crystal & symmetry & system & theory & remark & atomic volume [Å³/atom] & lab value \\
\hline
VSn2TaTe7Se & Pm & at 4 GPa & r²SCAN+D3(BJ) & - & 26.1 & - \\
Ca$_{2}$Se$_{4}$Si & P2$_{1}$/m & - & PBEsol & - & 24.7 & - \\
pyrochlore-type La$_{2}$O$_{7}$Zr$_{2}$ & - & under biaxial strain of +1.2% in the (111) plane & PET-OMat-S (machine-learned potential) & - & 14.8 & unstrained La2O7Zr2 (Fd-3m): volume = 14.26 Å³/atom (diffraction) \\
Ag$_{2}$AlCu$_{2}$ & Imm2 & -2% strain applied along the [100] axis & PBEsol & - & 14.2 & - \\
Cr$_{4}$Ru & I4/m & - & MACE-MPA-0 (machine-learned potential) & - & 12.2 & - \\
Cs2Ca2H2Cl3F & C2/m & - & HSE06 & - & 26.0 & - \\
Ni$_{3}$PtS$_{6}$ & R32 & - & r²SCAN+rVV10 & - & 15.4 & - \\
BrCF$_{3}$ & Cmc2$_{1}$ & - & HSE06+D3 & - & 18.7 & BrCF3 (P21/c): volume = 17.63 Å³/atom (2 K, diffraction) \\
AlCu$_{2}$Ta & P6$_{3}$/mmc & - & EAM (force field) & - & 14.9 & - \\
FePdS$_{2}$ & P$\bar{6}$m2 & P = 16 GPa & HSE06 & doubtful & 14.1 & - \\
CFe$_{2}$Ga & P$\bar{6}$m2 & under biaxial strain of -1% in the (10$\bar{1}$0) plane & r2SCAN & - & 10.4 & - \\
C$_{2}$CrHfN$_{2}$Ti$_{2}$ & Cm & ordered Cm structure with 58% unlike-atom pairs & PET-OMat-S (machine-learned potential) & - & 10.3 & - \\
Ge$_{3}$Pu & Pm$\bar{3}$m & - & LDA & not the ground state & 17.7 & - \\
C$_{20}$H$_{17}$N$_{3}$O$_{3}$ & P1 & P = 1 GPa & r²SCAN+D3(BJ) & - & 8.8 & C20H17N3O3 (P1) at ambient pressure: volume = 10.45 Å³/atom (293 K, diffraction) \\
WAg2Ni2 & C2/m & -1% biaxial strain in the (001) plane & r2SCAN & - & 14.2 & - \\
CaF2-type NiSi$_{2}$ & - & under biaxial strain of +0.75% in the (001) plane & WC & - & 13.3 & unstrained NiSi2 (Fm-3m): volume = 13.17 Å³/atom (diffraction) \\
CaINSr & P$\bar{6}$m2 & ordered P3m1 structure with 100% unlike-atom pairs & PET-OMat-S (machine-learned potential) & - & 25.3 & - \\
HfO$_{6}$SnZn$_{2}$ & R3 & - & PBEsol & - & 11.4 & - \\
Mn$_{2}$Np & Fd$\bar{3}$m & - & PBEsol & doubtful: the run may have ended in a false, metastable or unconverged electronic or spin state & 13.2 & - \\
TlHgF3 & Pm-3m & - & SevenNet-l3i5 (machine-learned potential) & - & 19.7 & - \\
Ba3BiO & Pm-3m & - & PET-OMat-S (machine-learned potential) & - & 33.5 & - \\
CaMo$_{2}$O$_{8}$Pb & I$\bar{4}$ & - & PBEsol & - & 13.8 & - \\
N$_{2}$O & Pnma & - & LDA & - & 12.8 & - \\
ordered Si$_{0.5}$Ge$_{0.125}$Sn$_{0.375}$ & P3m1 & under biaxial strain of +1.6% in the (0001) plane & r2SCAN & - & 26.3 & - \\